GFN1-xTB (tight binding) run on zinc-blende GaAs finished: empirically predicted hardness H_V = 4.497 GPa, longitudinal sound velocity v_l (polycrystalline) = 4.375 km/s, speed of sound (shear waves, polycrystal) = 2.443 km/s, Debye temperature from elastic constants = 280.5 K [observed: Vickers hardness 6.8 GPa (load 0.5 N, 295 K), longitudinal speed of sound 5150 m/s, or 5.15 km/s, transverse speed of sound 3.35 km/s (single crystal, 300 K, piezoelectrically active shear mode), Debye temperature 344 K (cubic)]
MACE-MPA-0 (machine-learned potential) run on zinc-blende InSb finished: empirically predicted hardness H_V = 2.553 GPa, longitudinal sound velocity v_l (polycrystalline) = 3.397 km/s, speed of sound (shear waves, polycrystal) = 1.763 km/s, Debye temperature from elastic constants = 177.7 K [observed: Knoop hardness 223 kgf/mm², or 2.19 GPa (zincblende, 300 K), longitudinal speed of sound 3.8 km/s, transverse speed of sound 1.91 km/s (293 K), Debye temperature 207 K]
PET-OMat-S (machine-learned potential) run on Sn3SiC4 (P-43m) finished: empirically predicted hardness H_V = 15.15 GPa, longitudinal sound velocity v_l (polycrystalline) = 6.732 km/s, speed of sound (shear waves, polycrystal) = 4.055 km/s, Debye temperature from elastic constants = 544.9 K
PET-OMAD-S (machine-learned potential) run on diamond-cubic Ge finished: empirically predicted hardness H_V = 5.956 GPa, longitudinal sound velocity v_l (polycrystalline) = 4.681 km/s, speed of sound (shear waves, polycrystal) = 2.731 km/s, Debye temperature from elastic constants = 318.0 K [observed: Vickers hardness 780 kgf/mm² (diamond), longitudinal speed of sound 5.5 km/s (single crystal), transverse speed of sound 3.207 km/s (cubic, 0 K), Debye temperature 374 K (diamond, 300 K)]
PBEsol run on InB3Sb4 (P-43m) (remark: doubtful) finished: empirically predicted hardness H_V = 7.311 GPa, longitudinal sound velocity v_l (polycrystalline) = 4.859 km/s, speed of sound (shear waves, polycrystal) = 2.819 km/s, Debye temperature from elastic constants = 334.4 K
CHGNet 0.3.0 (machine-learned potential) run on diamond cubic Si (Fd-3m) finished: empirically predicted hardness H_V = 6.336 GPa, longitudinal sound velocity v_l (polycrystalline) = 7.413 km/s, speed of sound (shear waves, polycrystal) = 4.280 km/s, Debye temperature from elastic constants = 518.1 K [observed: Knoop hardness 1150 kgf/mm² (diamond, 300 K), longitudinal speed of sound 8490 m/s (typical value), transverse speed of sound 5.4 km/s, Debye temperature 658 K (value at 0 K)]
RPBE run on In4Sb3As (P-43m) finished: empirically predicted hardness H_V = 2.908 GPa, longitudinal sound velocity v_l (polycrystalline) = 3.463 km/s, speed of sound (shear waves, polycrystal) = 1.933 km/s, Debye temperature from elastic constants = 193.7 K
PET-OMAD-S (machine-learned potential) run on In4Sb3P (P-43m) finished: empirically predicted hardness H_V = 2.975 GPa, longitudinal sound velocity v_l (polycrystalline) = 3.642 km/s, speed of sound (shear waves, polycrystal) = 1.886 km/s, Debye temperature from elastic constants = 197.9 K
LDA run on SnSi7 (P-43m) finished: empirically predicted hardness H_V = 8.746 GPa, longitudinal sound velocity v_l (polycrystalline) = 7.271 km/s, speed of sound (shear waves, polycrystal) = 4.309 km/s, Debye temperature from elastic constants = 515.2 K
PET-OMAD-S (machine-learned potential) run on zinc-blende GaSb (F-43m) finished: empirically predicted hardness H_V = 3.937 GPa, longitudinal sound velocity v_l (polycrystalline) = 3.852 km/s, speed of sound (shear waves, polycrystal) = 2.162 km/s, Debye temperature from elastic constants = 234.5 K [observed: Knoop hardness 448 kgf/mm² (single crystal), longitudinal speed of sound 4.3 km/s, transverse speed of sound 2.52 km/s, Debye temperature 265 K]
GFN1-xTB (tight binding) run on 3C-GaP finished: empirically predicted hardness H_V = 5.982 GPa, longitudinal sound velocity v_l (polycrystalline) = 5.722 km/s, speed of sound (shear waves, polycrystal) = 3.267 km/s, Debye temperature from elastic constants = 382.7 K [observed: nanoindentation hardness 12.5 GPa, longitudinal speed of sound 6.32 km/s (298 K), transverse speed of sound 3.75 km/s, Debye temperature 456 K (zincblende)]
MACE-MPA-0 (machine-learned potential) run on In4PN3 (P-43m) finished: empirically predicted hardness H_V = 5.633 GPa, longitudinal sound velocity v_l (polycrystalline) = 5.067 km/s, speed of sound (shear waves, polycrystal) = 2.466 km/s, Debye temperature from elastic constants = 314.7 K
GFN1-xTB (tight binding) run on Si5Ge3 (P-43m) finished: empirically predicted hardness H_V = 6.182 GPa, longitudinal sound velocity v_l (polycrystalline) = 6.405 km/s, speed of sound (shear waves, polycrystal) = 3.545 km/s, Debye temperature from elastic constants = 414.5 K
SevenNet-0 (machine-learned potential) run on In3GaAs4 (P-43m) finished: empirically predicted hardness H_V = 3.032 GPa, longitudinal sound velocity v_l (polycrystalline) = 3.712 km/s, speed of sound (shear waves, polycrystal) = 1.953 km/s, Debye temperature from elastic constants = 213.7 K
PBE run on Al4PN3 (P-43m) (remark: doubtful) finished: empirically predicted hardness H_V = 11.28 GPa, longitudinal sound velocity v_l (polycrystalline) = 9.219 km/s, speed of sound (shear waves, polycrystal) = 5.053 km/s, Debye temperature from elastic constants = 716.3 K
PBEsol+D3(BJ) run on InAs (Pa-3) finished: empirically predicted hardness H_V = 3.973 GPa, longitudinal sound velocity v_l (polycrystalline) = 3.917 km/s, speed of sound (shear waves, polycrystal) = 2.050 km/s, Debye temperature from elastic constants = 233.0 K [observed: InAs (F-43m): microindentation hardness 3.237 GPa, longitudinal speed of sound 4.28 km/s, transverse speed of sound 2.35 km/s; InAs (cubic, F-43m): Debye temperature 248 K (300 K)]
GFN1-xTB (tight binding) run on SC16 AlAs finished: empirically predicted hardness H_V = 5.365 GPa, longitudinal sound velocity v_l (polycrystalline) = 5.119 km/s, speed of sound (shear waves, polycrystal) = 2.854 km/s, Debye temperature from elastic constants = 352.1 K [observed: AlAs (F-43m): microindentation hardness 4.8 GPa, longitudinal speed of sound 5.7 km/s (approximate, derived from GaAs/AlAs superlattice line frequencies with elastic model, along growth axis, Raman folded acoustic phonons); AlAs (cubic, F-43m): Debye temperature 417 K (300 K)]
SCAN run on Ge5C3 (P-43m) (remark: doubtful) finished: empirically predicted hardness H_V = 14.24 GPa, longitudinal sound velocity v_l (polycrystalline) = 6.793 km/s, speed of sound (shear waves, polycrystal) = 4.069 km/s, Debye temperature from elastic constants = 549.1 K
PBEsol run on In3GaSb4 (P-43m) (remark: doubtful) finished: empirically predicted hardness H_V = 2.217 GPa, longitudinal sound velocity v_l (polycrystalline) = 3.377 km/s, speed of sound (shear waves, polycrystal) = 1.612 km/s, Debye temperature from elastic constants = 168.1 K
GFN1-xTB (tight binding) run on zinc-blende SiSn finished: empirically predicted hardness H_V = 3.635 GPa, longitudinal sound velocity v_l (polycrystalline) = 4.646 km/s, speed of sound (shear waves, polycrystal) = 2.329 km/s, Debye temperature from elastic constants = 257.8 K
SevenNet-l3i5 (machine-learned potential) run on AlSb (F-43m) finished: empirically predicted hardness H_V = 2.459 GPa, longitudinal sound velocity v_l (polycrystalline) = 4.081 km/s, speed of sound (shear waves, polycrystal) = 2.000 km/s, Debye temperature from elastic constants = 214.4 K [observed: Knoop hardness 400 kgf/mm², longitudinal speed of sound 4.91 km/s, transverse speed of sound 2.84 km/s, Debye temperature 292 K]
SevenNet-0 (machine-learned potential) run on Ga4Sb3P (P-43m) finished: empirically predicted hardness H_V = 2.415 GPa, longitudinal sound velocity v_l (polycrystalline) = 3.604 km/s, speed of sound (shear waves, polycrystal) = 1.769 km/s, Debye temperature from elastic constants = 196.1 K
PBEsol run on GaIn3N4 (P-43m) (remark: doubtful) finished: empirically predicted hardness H_V = 9.081 GPa, longitudinal sound velocity v_l (polycrystalline) = 5.768 km/s, speed of sound (shear waves, polycrystal) = 2.977 km/s, Debye temperature from elastic constants = 408.1 K
PBEsol run on α-Sn finished: empirically predicted hardness H_V = 3.175 GPa, longitudinal sound velocity v_l (polycrystalline) = 3.482 km/s, speed of sound (shear waves, polycrystal) = 1.927 km/s, Debye temperature from elastic constants = 195.7 K [observed: Debye temperature 210 K (gray, calorimetric, low-temperature limit); Sn (I41/amd): longitudinal speed of sound 3300 m/s (293 K), transverse speed of sound 1594 m/s (293 K); Sn (body-centred tetragonal, I41/amd): Knoop hardness 7 kgf/mm²]
SevenNet-0 (machine-learned potential) run on 3C-SiC finished: empirically predicted hardness H_V = 17.99 GPa, longitudinal sound velocity v_l (polycrystalline) = 10.72 km/s, speed of sound (shear waves, polycrystal) = 6.128 km/s, Debye temperature from elastic constants = 926.0 K [observed: microindentation hardness 2500 kgf/mm² (β, cubic), longitudinal speed of sound 11.2 km/s (cubic), Debye temperature 1200 K (3C); SiC (phase not stated): transverse speed of sound 7.6 km/s (macroscopically isotropic)]
PET-OMAD-S (machine-learned potential) run on Si3Ge5 (P-43m) finished: empirically predicted hardness H_V = 6.728 GPa, longitudinal sound velocity v_l (polycrystalline) = 5.520 km/s, speed of sound (shear waves, polycrystal) = 3.217 km/s, Debye temperature from elastic constants = 381.7 K
GFN1-xTB (tight binding) run on zinc-blende SiGe finished: empirically predicted hardness H_V = 5.869 GPa, longitudinal sound velocity v_l (polycrystalline) = 5.954 km/s, speed of sound (shear waves, polycrystal) = 3.280 km/s, Debye temperature from elastic constants = 381.9 K
r2SCAN run on InN (F-43m) finished: empirically predicted hardness H_V = 8.330 GPa, longitudinal sound velocity v_l (polycrystalline) = 5.578 km/s, speed of sound (shear waves, polycrystal) = 2.843 km/s, Debye temperature from elastic constants = 379.0 K [observed: InN (P63mc): Vickers hardness 11.2 GPa; InN (wurtzite, P63mc): Debye temperature 660 K (calorimetric, calorimetry)]
PET-MAD-S 1.6 (machine-learned potential) run on zinc-blende BP (F-43m) finished: empirically predicted hardness H_V = 23.52 GPa, longitudinal sound velocity v_l (polycrystalline) = 11.27 km/s, speed of sound (shear waves, polycrystal) = 7.248 km/s, Debye temperature from elastic constants = 1044 K [observed: microindentation hardness 32 GPa (sphalerite, 100 g load), Debye temperature 1025 K (zincblende)]
PET-MAD-S 1.6 (machine-learned potential) run on cubic GaN finished: empirically predicted hardness H_V = 16.64 GPa, longitudinal sound velocity v_l (polycrystalline) = 7.416 km/s, speed of sound (shear waves, polycrystal) = 4.247 km/s, Debye temperature from elastic constants = 624.6 K [observed: Knoop hardness 1830 kgf/mm² (zincblende); GaN (P63mc): transverse speed of sound 4.444 km/s (single crystal, average of measured single-crystal elastic constants), Debye temperature 600 K (298 K); GaN (wurtzite, P63mc): longitudinal speed of sound 8 km/s]